With r2SCAN+U, we obtain for Cs7Na5Ce4F24 in No. 8 a formation energy of -3.54 eV per atom. Calculations on BaFeTeO6 in No. 20 with r2SCAN+U yield a density of 5.16 g/cm³ and an energy above competing phases of 11 meV/atom. Calculations on BaReO3 in No. 194 with r2SCAN yield a formation energy of -2.31 eV per atom. With r2SCAN, we obtain for FeNbO4 in Pnc2 a volume of 10.9 Å³ per atom. In the lab, FeNbO4 (P2/c) shows a volume of 10.82 Å³/atom (diffraction). Calculations on Ba2ScNbO6 in P-3m1 with r2SCAN yield a volume of 14.5 Å³ per atom. Calculations on CaPb2OsO6 in P21/c with r2SCAN yield a volume of 13.9 Å³ per atom. With DD-RSH-CAM with spin-orbit coupling, we obtain for Cs3BiCl6 in No. 14 a calculated excess of the least direct gap over the band gap by DD-RSH-CAM of 0.02 eV. Calculations on TlGeBr3 in No. 62 with r2SCAN+rVV10 yield a magnetic moment of 0.00 μB per atom. With HSE06, we obtain for BiTaO4 in No. 36 a formation energy of -2.24 eV per atom. With r2SCAN+D4, we obtain for β-BiI a formation energy of -0.34 eV per atom. Experimentally, it has a formation enthalpy of -0.289 eV/atom (298 K). Calculations on TmNi4In in No. 216 with PBE yield a density of 9.96 g/cm³, an energy above competing phases of -46 meV/atom and a states at Fermi level of 0.81 per eV per atom. With r2SCAN, we obtain for Sr2BN2(N3) in R-3m a density of 2.93 g/cm³, an energy above competing phases of 35 meV/atom and a cohesive energy of 5.02 eV/atom. With HSEsol, we obtain for RbAgPdCl6 in No. 146 a calculated least direct gap of 1.66 eV, a density of 3.66 g/cm³ and an energy above competing phases of 77 meV/atom. With r2SCAN+rVV10, we obtain for RbCo2TeO6 in No. 5 a bulk modulus of 66 GPa. Calculations on Sr2Sb in P4/nmm with r2SCAN yield a density of 4.40 g/cm³, an energy above competing phases of 65 meV/atom and a cohesive energy of 3.06 eV/atom. With r2SCAN, we obtain for Cu2SiTe3 in C222 a density of 5.74 g/cm³, a cohesive energy of 3.30 eV/atom and a states at Fermi level of 0.032 per eV per atom. In the lab, Cu2SiTe3 (cubic) shows a density of 5.47 g/cm³ (possibly tetragonal). With r2SCAN+U, we obtain for Cs3CoO3(O2) in P-1 an energy above competing phases of 33 meV/atom. With PBEsol+DMFT at 600 K, paramagnetic, we obtain for LiMnTiI6 in No. 149 (double counting: following, kelvin: 600) a gap of the paramagnet by DMFT of 0.3 eV, a paramagnet's largest lasting local moment along one axis by DMFT of 4.8 μB and a largest instantaneous local moment along one axis by DMFT of 4.85 μB. Calculations on U3Si in Fm-3m with PBE yield a density of 16.35 g/cm³, an energy above competing phases of 213 meV/atom, a cohesive energy of 5.88 eV/atom and a states at Fermi level of 1.59 per eV per atom. In experiments on U3Si (body-centered tetragonal, I4/mcm), the density is 15.58 g/cm³ (X-ray diffraction). Calculations on Cs2LiAlI6 in Fm-3m with G0W0 with spin-orbit coupling yield a calculated band gap of 2.72 eV. Calculations on Pb(SeO3)2 in No. 147 with r2SCAN+rVV10 yield a magnetic moment of 0.00 μB per atom. With HSE06, we obtain for AgZn2InTe4 in I-42m a calculated band gap of 1.46 eV. With r2SCAN, we obtain for U2B2N in No. 187 a magnetic moment of 0.56 μB per atom. Calculations on VO2F in No. 5 with r2SCAN+rVV10 yield a volume of 12.0 Å³ per atom. With r2SCAN+rVV10, we obtain for Ag2InGaS4 in No. 82 a calculated least direct gap of 1.15 eV. With r2SCAN, we obtain for LiGdScAl in No. 216 a volume of 22.5 Å³ per atom. Calculations on RhPtBi3Sb in No. 8 with r2SCAN yield a density of 11.45 g/cm³, an energy above competing phases of 117 meV/atom, a cohesive energy of 3.63 eV/atom and a states at Fermi level of 0.52 per eV per atom. Calculations on NiCuSi in No. 194 with r2SCAN yield a density of 7.44 g/cm³, an energy above competing phases of 48 meV/atom, a cohesive energy of 4.68 eV/atom and a states at Fermi level of 0.23 per eV per atom. Calculations on Rb2WSe4 in No. 12 with PBE yield a formation energy of -0.84 eV per atom. Calculations on Cs2TlLuF6 in Fm-3m with PBE yield a magnetic moment of 0.00 μB per atom. With r2SCAN, we obtain for Cs2CdIBr3 in No. 11 a formation energy of -1.59 eV per atom. Calculations on Pd9Te8 in Fm-3m with PBE yield a formation energy of -0.27 eV per atom.